LDA gives cubic CoPt (Pm-3m, No. 221) (at 4 gigapascals) a net spin moment of 1.06 Bohr magnetons per atom. Experimentally, CoPt (P4/mmm) at ambient pressure has a saturation moment per atom of 1.2 μB (magnetization).

r²SCAN gives trigonal PbSi5 (P3m1, No. 156) a mean atomic volume of 22.9 Å3/atom.

PBE predicts that Cu2ZnSnS4 (I-4) (+0.5% uniaxial strain along [001]) has a strain energy Es of 0.079 meV/atom and a σ_uniaxial (tensile > 0) of 0.248 GPa.

PET-OMat-S (machine-learned potential) predicts that monoclinic In2Ga2P3As (Pm, No. 6) has a formation enthalpy of -0.27 eV per atom.

PET-OMat-S (machine-learned potential) gives CsCl-type FeSi (remark: without LO-TO splitting) a highest phonon wavenumber at q = 0 (without LO–TO splitting) of 315 cm-1. Measurements on FeSi (cubic B20, P213) find a highest zone-centre phonon of 454 cm⁻¹ (single crystal, 4 K, far-infrared reflectivity).

GFN1-xTB (tight binding) predicts that Ti3GaN4 (Pm-3m) has a bulk modulus of 215 GPa.

PBE predicts that cubic InAg3Li4S4 (P-43m, No. 215) has a formation enthalpy of -0.61 eV per atom.

PBE gives cubic Ta6PtAl (Pm-3, No. 200) (remark: doubtful) a near-Fermi-level density of states (DOS, window half-width ≈ 0.2 eV) of 1.180 states/eV per atom.

PBEsol gives vacancy-ordered double perovskite Cs2ZrI6 ((001) in-plane biaxial strain of +0.8%) (remark: without LO-TO splitting) a highest phonon wavenumber at q = 0 (without LO–TO splitting) of 182 cm-1.

PBE+U gives monoclinic Pr2CrNiO6 (P21/c, No. 14) a mean atomic volume of 12.0 Å3/atom.

GFN1-xTB (tight binding) predicts that monoclinic NbW3S7Se (Pm, No. 6) has a bulk modulus of 58 GPa.

rev-vdW-DF2 predicts that orthorhombic VFeS2F2 (Pmm2, No. 25) (at 8 gigapascals) has a lattice parameter a of 3.018 Å, a unit-cell parameter b of 4.407 Å, a lattice parameter c of 5.645 Å, a density ρ of 4.621 g/cm³, a mean NN distance of 2.086 Å and a minimum first-shell distance around S of 2.165 Å.

PBE predicts that hexagonal La4MgOS6 (P63mc, No. 186) (lattice parameters set to La4MnOS6 values) has a calculated band-gap energy of 2.72 eV.

MACE-MPA-0 (machine-learned potential) gives tetragonal PbSnO2Se (I4mm, No. 107) a mean atomic volume of 18.0 Å3/atom.

PBEsol predicts that Zr2AlC MAX phase (P63/mmc, No. 194) has a mean atomic volume of 17.0 Å3/atom.

PET-OMat-S (machine-learned potential) gives tetragonal BaPCl (I4mm, No. 107) a formation enthalpy of -1.01 eV per atom.

LDA predicts that monoclinic Zr2SiN4 (Pm, No. 6) has a Zr-site bond length averaged over the 4 nearest neighbours of 2.033 Å.

PBEsol gives a nanosheet of InSbSe3 a formation enthalpy of -0.35 eV per atom.

GFN1-xTB (tight binding) predicts that hexagonal MoSSe (P-6m2, No. 187) (-1.6% uniaxial strain parallel to [1-100]) (remark: doubtful: it relaxed to a cell whose proportions differ from the given one's by over 8%) has a lowest optical-branch frequency at the BZ center (negative for an imaginary mode) of 18.44 cm-1.

PBEsol predicts that orthorhombic ordered Ta0.5Nb0.5P (Pmm2, No. 25) (-2% uniaxial strain parallel to [010]) has a strain energy Es of 5.340 meV/atom and a σ_uniaxial (tensile > 0) of -5.335 GPa.

optB86b-vdW predicts that rhombohedral ScInO3 (R32, No. 155) ((0001) in-plane biaxial strain of +2%) has a CBM effective mass of 0.35 m_e.

HSEsol gives rhombohedral BaTiO3 (R3m) a calculated direct gap Eg,dir of 4.490 eV. Measurements on BaTiO3 (tetragonal, P4mm) find a smallest direct gap of 3.05 eV (single crystal, 298 K, from k^2 extrapolation, optical absorption edge).

MACE-MPA-0 (machine-learned potential) gives WRu3O8 (R-3) a c44 of 123.0 GPa, a ν (Hill average) of 0.315, a polycrystalline longitudinal elastic wave velocity vl of 7.065 km s⁻¹, a speed of sound (shear waves, polycrystal) of 3.671 km s⁻¹ and a Debye temperature (elastic) of 563.0 K.

r2SCAN+rVV10 predicts that hexagonal ordered W0.75Mo0.25Te2 (P-6m2, No. 187) has a calculated direct gap Eg,dir of 0.941 eV.

PBE gives NbMoRu3Co3 (Pm) a Nb-site bond length averaged over the 12 nearest neighbours of 2.668 Å.

LDA predicts that CuBiCl4 (C2/m) (remark: doubtful: it includes the strain energy of another functional's geometry) has a formation enthalpy of -0.86 eV per atom.

PBEsol predicts that tetragonal Mn2OSe (P-4m2, No. 115) has a bulk modulus of 79 GPa.

LDA gives trigonal Te (P3121) (remark: doubtful) a polycrystalline shear modulus in the Voigt-Reuss-Hill approximation of 25.73 GPa, a Young's modulus E in the Hill approximation of 63.95 GPa, a c11 of 61.25 GPa, a c12 of 15.54 GPa, a c13 of 37.92 GPa and a c33 of 95.20 GPa. In the lab, it shows a shear modulus of 16.7 GPa (A8), a Young's modulus of 41 GPa, a C11 of 32.7 GPa (single crystal, 295 K, sound velocity), a C12 of 8.6 GPa (trigonal, adiabatic), a C13 of 25.7 GPa (trigonal, single crystal, 298 K) and a C33 of 70.8 GPa (trigonal, single crystal, 298 K).

PBE gives GaBP2 (R3m) a CBM effective mass of 0.33 m_e.

PBE gives orthorhombic ordered NbAs0.5P0.5 (Imm2, No. 44) ((001) in-plane biaxial strain of +1%) (remark: without LO-TO splitting) a highest phonon wavenumber at q = 0 (without LO–TO splitting) of 361 cm-1.

PBEsol predicts that tetragonal BaSrTi2O6 (I4mm, No. 107) (+1.5% uniaxial strain parallel to [100]) has a mean atomic volume of 12.3 Å3/atom.

SevenNet-l3i5 (machine-learned potential) predicts that Tl2AgTiF6 (Fm-3m) has a mean atomic volume of 20.7 Å3/atom.